Computed values

[PBEsol] LiHg2TlS4 (I-42m): hole effective mass mh* harmonically averaged over directions = 0.208 m₀, G_Hill = 14.32 GPa, Young's modulus (Voigt–Reuss–Hill average) = 38.86 GPa, C11 = 53.79 GPa, C12 = 40.17 GPa, C13 = 40.25 GPa
[HSE06] Ti3Pt4 (I4/mmm): lowest optical phonon frequency at Γ (imaginary shown as negative) = 65.54 1/cm
[r2SCAN] cubic perovskite BaFeO3, (111) plane strained biaxially by +2.4%: atomic volume = 12.7 Å³/atom; vs experimental value: unstrained BaFeO3 (R3m): volume = 13.08 Å³/atom (293 K, diffraction)
[SCAN] MoAgGa2 (P4/mmm) (remark: doubtful): Fermi-surface average of vF = 4.311 10⁵ m/s
[r²SCAN+D3(BJ)] RuSe2 (C2/m), shear strain of +1.2% between the [001] and [010] directions: theoretical band gap = 0.26 eV; vs experimental value: unstrained RuSe2 (pyrite, Pa-3): optical gap = 1.0 eV (polycrystal)
[PET-OMat-S (machine-learned potential)] Ni2CuGa3 (P-3m1), lattice fixed to that of Ni2CuAl3 (remark: without LO-TO splitting): maximum zone-center phonon frequency (no LO-TO splitting) = 229 1/cm
[optB88-vdW] CsRbMgSe2 (I-4m2): hole effective mass mh* harmonically averaged over directions = 2.757 m₀
[PBEsol] SrAg2SnSi (I4mm), lattice fixed to that of SrMg2SnSi: direction-averaged ωp = 4.873 eV, intraband plasma frequency ωp (E ∥ ab) = 4.438 eV, Drude ħω_p (c-axis component) = 5.643 eV, ρ0λ averaged over transport directions = 16.91 10⁻¹⁶ Ω m², ρλ perpendicular to the c-axis = 20.23 10⁻¹⁶ Ω m², bulk resistivity × MFP, c direction = 12.73 10⁻¹⁶ Ω m²
[SOGGA] Ca3ZnV2O8 (R-3m) (remark: doubtful: the cell and its end members may not have kept one structure): ΔE_mix vs. Fd-3m Ca2VO4 and Fd-3m Zn2VO4 = 9.411 meV/atom
[RPA@r²SCAN] CsKS (R-3m) (remark: doubtful: it includes the strain energy of another functional's geometry): formation energy from the elements = -1.29 eV atom⁻¹
[PBEsol] CaTlSbCl6 (P312) (remark: doubtful): conduction-band effective mass = 1.21 m₀
[HSE06] AgGaGeSe4 (I-4), +1.2% [100] uniaxial strain: theoretical minimum direct band gap = 2.238 eV, strain energy = 0.377 meV/atom, σ (uniaxial, tension positive) = 0.390 GPa; vs experimental value: unstrained Ag0.5Ga0.5Ge0.5Se2 (alloy, I-42d): band gap = 1.86 eV
[SevenNet-l3i5+D3(BJ) (machine-learned potential)] Al3B3As4Sb2 (P3m1), (0001) plane strained biaxially by +0.75%: strain energy = 0.783 meV/atom, direction-averaged in-plane stress σip (positive for tension) = 0.869 GPa
[SG4] B2 CoGa (Pm-3m), +1% uniaxial strain along [001] (remark: without LO-TO splitting): maximum zone-center phonon frequency (no LO-TO splitting) = 249 1/cm
[r2SCAN] KRbMg2P2 (P4mm) (remark: without LO-TO splitting): maximum zone-center phonon frequency (no LO-TO splitting) = 345 1/cm
[HSE06] Ti2Nb2C3N (Cmmm): theoretical band gap = 0.00 eV